{"compound": "C₂HI₅", "space_group": "Pnma", "system": "at 1.5 gigapascals", "method": "optB88-vdW", "directional harmonic mean hole mass ⟨1/m_h*⟩⁻¹ [m_0]": 1.628}
{"compound": "NaLi3O4", "space_group": "P1", "system": "P1 order", "method": "GGA-PBEsol", "remark": "doubtful", "directional harmonic mean hole mass ⟨1/m_h*⟩⁻¹ [m_0]": 2.920}
{"compound": "Pb₂LiNaS₃", "space_group": "Cm", "method": "HSE", "remark": "doubtful", "directional harmonic mean hole mass ⟨1/m_h*⟩⁻¹ [m_0]": 1.464}
{"compound": "YbTlF₃", "space_group": "Pm-3m", "method": "GGA-PBEsol", "remark": "4f levels left out", "directional harmonic mean hole mass ⟨1/m_h*⟩⁻¹ [m_0]": 1.064, "Hill shear modulus [GPa]": 31.60, "Hill Young's modulus E_H [GPa]": 82.67, "elastic stiffness coefficient c11 [GPa]": 158.0, "elastic stiffness coefficient c12 [GPa]": 28.62}
{"compound": "C₃BrN", "space_group": "P2₁/m", "system": "at 2 gigapascals", "method": "PBEsol+D3", "remark": "doubtful", "directional harmonic mean hole mass ⟨1/m_h*⟩⁻¹ [m_0]": 0.972}
{"compound": "CdCs₂AsH", "space_group": "P2₁/m", "method": "r²SCAN", "remark": "doubtful", "directional harmonic mean hole mass ⟨1/m_h*⟩⁻¹ [m_0]": 3.081}
{"compound": "ordered Ga₀.₇₅Al₀.₂₅P₀.₂₅As₀.₇₅", "space_group": "P3m1", "system": "biaxial ε_∥ = +1%, (10-10) plane", "method": "GGA-PBEsol", "directional harmonic mean hole mass ⟨1/m_h*⟩⁻¹ [m_0]": 0.146, "strain energy per atom [meV atom⁻¹]": 2.006, "direction-averaged in-plane stress σ_ip (positive for tension) [GPa]": 1.534}
{"compound": "TlBiF₆", "space_group": "Fm-3m", "system": "uniaxially strained by +1.2% along [001]", "method": "GGA-PBEsol", "remark": "doubtful", "directional harmonic mean hole mass ⟨1/m_h*⟩⁻¹ [m_0]": 0.726}
{"compound": "WSe₂", "space_group": "P-6m2", "system": "at 1 gigapascals", "method": "rev-vdW-DF2", "directional harmonic mean hole mass ⟨1/m_h*⟩⁻¹ [m_0]": 0.951, "experimental value": "WSe2 (1H monolayer, P63/mmc): hole mass = 0.42 m_e (monolayer, doped, scanning SET compressibility)"}
{"compound": "Sc₃LaSe₆", "space_group": "Imm2", "method": "GGA-PBEsol", "directional harmonic mean hole mass ⟨1/m_h*⟩⁻¹ [m_0]": 0.434}
{"compound": "ordered Al₀.₇₅Ga₀.₂₅O", "space_group": "C2", "method": "MS2", "directional harmonic mean hole mass ⟨1/m_h*⟩⁻¹ [m_0]": 1.093}
{"compound": "wurtzite AlP", "space_group": "P63mc", "system": "-0.75% biaxial strain in the (0001) plane", "method": "GGA-PBEsol", "directional harmonic mean hole mass ⟨1/m_h*⟩⁻¹ [m_0]": 0.435, "strain energy per atom [meV atom⁻¹]": 1.363, "direction-averaged in-plane stress σ_ip (positive for tension) [GPa]": -1.434}
{"compound": "C₅H₅I₃GaN", "space_group": "P2₁/c", "method": "BEEF-vdW", "remark": "doubtful", "directional harmonic mean hole mass ⟨1/m_h*⟩⁻¹ [m_0]": 4.593}
{"compound": "LaLuAl2O6", "space_group": "P4/mmm", "system": "at 6 GPa", "method": "TPSS", "directional harmonic mean hole mass ⟨1/m_h*⟩⁻¹ [m_0]": 0.850}
{"compound": "C₇H₆N₂", "space_group": "P2₁", "system": "at 0.5 gigapascals", "method": "r2SCAN+D3(BJ)", "remark": "doubtful", "directional harmonic mean hole mass ⟨1/m_h*⟩⁻¹ [m_0]": 5.975}
{"compound": "BaCaMnO4", "space_group": "I4mm", "system": "+1% uniaxial strain along [001]", "method": "GGA-PBEsol", "remark": "doubtful", "directional harmonic mean hole mass ⟨1/m_h*⟩⁻¹ [m_0]": 1.690}
{"compound": "C₈H₇BrSe₂", "space_group": "P-1", "method": "r2SCAN+D3(BJ)-ATM", "directional harmonic mean hole mass ⟨1/m_h*⟩⁻¹ [m_0]": 1.887}
{"compound": "CdCuNaS₂", "space_group": "P3m1", "system": "at 4.5 gigapascals", "method": "DFT-LDA", "remark": "doubtful: the gap is so narrow that the bands may be inverted", "directional harmonic mean hole mass ⟨1/m_h*⟩⁻¹ [m_0]": 0.200}
{"compound": "ZrTiO4", "space_group": "I41md", "system": "at 9 GPa", "method": "revTPSS", "directional harmonic mean hole mass ⟨1/m_h*⟩⁻¹ [m_0]": 1.891}
{"compound": "ordered CuAl₀.₅In₂.₅P₂S₂", "space_group": "I-42m", "method": "GGA-PBEsol", "remark": "doubtful: the gap is so narrow that the bands may be inverted", "directional harmonic mean hole mass ⟨1/m_h*⟩⁻¹ [m_0]": 0.218}
{"compound": "HfCl4", "space_group": "P2/c", "system": "+2% biaxial strain in the (001) plane, other dimensions held", "method": "rev-vdW-DF2", "remark": "doubtful", "directional harmonic mean hole mass ⟨1/m_h*⟩⁻¹ [m_0]": 1.828}
{"compound": "SrB₂S₄", "space_group": "R-3", "system": "biaxial ε_∥ = +1%, (0001) plane", "method": "GGA-PBEsol", "directional harmonic mean hole mass ⟨1/m_h*⟩⁻¹ [m_0]": 1.588, "strain energy per atom [meV atom⁻¹]": 1.089, "direction-averaged in-plane stress σ_ip (positive for tension) [GPa]": 1.000}
{"compound": "C18H10Cl2O2Se2", "space_group": "P21/c", "method": "r2SCAN+D4", "directional harmonic mean hole mass ⟨1/m_h*⟩⁻¹ [m_0]": 1.983}
{"compound": "ordered W₀.₅Mo₀.₅AsBr", "space_group": "P3m1", "method": "rev-vdW-DF2", "directional harmonic mean hole mass ⟨1/m_h*⟩⁻¹ [m_0]": 1.543}
{"compound": "C₁₀H₁₀Cl₂ZnN₆O₂", "space_group": "P-1", "method": "r2SCAN+D3(BJ)", "directional harmonic mean hole mass ⟨1/m_h*⟩⁻¹ [m_0]": 1.653}
{"compound": "CdS", "space_group": "R3m", "system": "+3% uniaxial deformation along [1-100], cell otherwise fixed", "method": "GGA-PBEsol", "directional harmonic mean hole mass ⟨1/m_h*⟩⁻¹ [m_0]": 0.311, "strain energy per atom [meV atom⁻¹]": 5.171, "uniaxial stress (tension positive) [GPa]": 2.519, "experimental value": "unstrained CdS (phase not stated): hole mass = 0.8 m_e (weighted average)"}
{"compound": "BiSbO₄", "space_group": "I4₁/amd", "system": "using the BiVO₄ cell parameters", "method": "LAK", "directional harmonic mean hole mass ⟨1/m_h*⟩⁻¹ [m_0]": 0.774}
{"compound": "AlGa₆PSb₆", "space_group": "Imm2", "system": "biaxial ε_∥ = -1%, (001) plane", "method": "r²SCAN", "directional harmonic mean hole mass ⟨1/m_h*⟩⁻¹ [m_0]": 0.188, "strain energy per atom [meV atom⁻¹]": 1.711, "direction-averaged in-plane stress σ_ip (positive for tension) [GPa]": -1.014}
{"compound": "K₂RbAgCl₄", "space_group": "P2/m", "method": "GGA-PBEsol", "remark": "doubtful", "directional harmonic mean hole mass ⟨1/m_h*⟩⁻¹ [m_0]": 2.306}
{"compound": "C₂H₄N₂S₂", "space_group": "P2₁/c", "method": "HSE06+D3", "remark": "doubtful", "directional harmonic mean hole mass ⟨1/m_h*⟩⁻¹ [m_0]": 1.740}
{"compound": "PbH3BrClF", "space_group": "Pnma", "system": "at 4 GPa", "method": "SOGGA11", "directional harmonic mean hole mass ⟨1/m_h*⟩⁻¹ [m_0]": 0.991}
{"compound": "hexagonal NiSrO₃", "space_group": "P6₃/mmc", "system": "at 3 gigapascals", "method": "vdW-DF", "directional harmonic mean hole mass ⟨1/m_h*⟩⁻¹ [m_0]": 3.590}